First-principles data

tetragonal BiCa₂O₆Ta (space group I4/m) by DFT-LDA => V/N 13.5 Å³/atom
galena (lead sulfide) by DFT (r2SCAN) => calculated minimum direct band gap 0.671 eV; vs measured: smallest direct gap 0.41 eV (rocksalt, 300 K)
rhombohedral Ge₂SiSn (space group R3m), biaxially strained by +2% in the (101̄0) plane by DFT (r2SCAN) => DOS within ~0.2 eV of EF 0.034 states/eV per atom
monoclinic N₈Si₃Zr₃ (space group Pm), in the Ge₃Si₃N₈ lattice by DFT (PBE) => calculated electronic band gap 1.91 eV
cubic Bi₂Sn₃ (space group Pn3̄m) by DFT (PBEsol) => cell length a 7.203 Å, theoretical density 6.880 g/cm³, nearest-neighbor distance averaged over all atoms 3.119 Å
orthorhombic NiSi₂Zr (space group Pmn2₁), biaxially strained by -1% in the (010) plane by AM05 => DOS within ~0.2 eV of EF 0.291 states/eV per atom
LaCd4 (space group I4/mmm), +3.6% shear strain between [100] and [001] by DFT (PBEsol) => calculated electronic band gap 0.00 eV
monoclinic O₈SiZr₃ (space group P2/m) by rigid-ion Morse (force field) => V/N 11.7 Å³/atom
monoclinic S₃Se₂Sn₄Te₃ (space group Pm), under uniaxial strain of -3.6% in the [010] direction, other dimensions fixed by PBE+D3(BJ) => nearest-neighbor distance averaged over all atoms 2.718 Å, shortest Te nearest-neighbour distance 2.893 Å, longest Te–neighbour distance in the first coordination sphere 2.951 Å
rhombohedral MnPt (space group R3̄m) by SevenNet-l3i5 (machine-learned potential) (remark: not the ground state; doubtful: it relaxed to a cell whose proportions differ from the given one's by over 8%) => formation enthalpy 0.00 eV per atom
rhombohedral lithium niobate (space group R3c) by PBE0@PBE => calculated minimum direct band gap 6.196 eV; vs measured: smallest direct gap 4.3 eV (single crystal, 298 K, direct transition)
SiC (space group P3m1), at 4.5 GPa by PBE0@PBE => calculated electronic band gap 3.29 eV; vs measured: SiC (6H, P63mc) at ambient pressure: band gap 3.0 eV (300 K)
Sn3SiGe4 (space group Cm), +1% biaxial strain in the (001) plane by WC => ΔE vs. the undeformed cell 1.721 meV/atom, mean biaxial stress (tension positive) 0.969 GPa
rhombohedral NiRu (space group R3̄m), biaxially strained by +2% in the (0001) plane by DFT (PBEsol) => DOS within ~0.2 eV of EF 1.377 states/eV per atom, mean magnitude of the group velocity on the Fermi surface 3.637 10⁵ m/s, ΔE vs. the undeformed cell 17.10 meV/atom, mean biaxial stress (tension positive) 11.11 GPa
cubic In₂O (indium suboxide) (space group Pn3̄m) by PET-OMAD-S (machine-learned potential) => frequency of the lowest Γ-point optical mode (negative values denote imaginary frequencies) -78.34 cm⁻¹
monoclinic Y₂Cl₃ (yttrium sesquichloride) (space group C2/m), under biaxial strain of +3.6% in the (001) plane, other dimensions fixed by AM05 (remark: doubtful) => harmonic average of the effective mass of holes over crystal directions 2.910 mₑ
orthorhombic CoFeMnNi (space group Pmmm), in the MnFePtNi lattice by DFT (PBE) => nearest-neighbor distance averaged over all atoms 2.629 Å, average distance from the Co site to its 12 nearest neighbors 2.648 Å
orthorhombic Li₃PS₂Se₂ (space group Fmm2), ε_[001] = -4.5%, uniaxial by rSCAN => electron band mass 0.60 mₑ
orthorhombic MoSi₆W₂ (space group C222), biaxially strained by -3% in the (010) plane by DFT (PBEsol) => longest W–neighbour distance in the first coordination sphere 2.681 Å, (010) out-of-plane strain 1.848 %
Ge (germanium) by GFN1-xTB (tight binding) => B0 70 GPa; vs measured: bulk modulus 77.2 GPa (diamond, 298 K)
monoclinic Al₂GaN₃ (space group Cm) by HSE06@PBE => calculated electronic band gap 4.47 eV; vs measured: Al2GaN3 (alloy, P63mc): band gap 4.87 eV (film, optical transmittance and reflectance)
rhombohedral Nb₃Sn₂V₃ (space group R32), biaxially strained by -0.8% in the (0001) plane by DFT (PBE) => calculated electronic band gap 0.00 eV
monoclinic MoPt₄RuSi₆ (space group Pm), [010], [001] shear strain component = +3.38% by DFT (PBE) => DOS within ~0.4 eV of EF 0.289 states/eV per atom
H-phase AlCTi₂, at 3 gigapascals by DFT (PBE) => DOS within ~0.2 eV of EF 0.345 states/eV per atom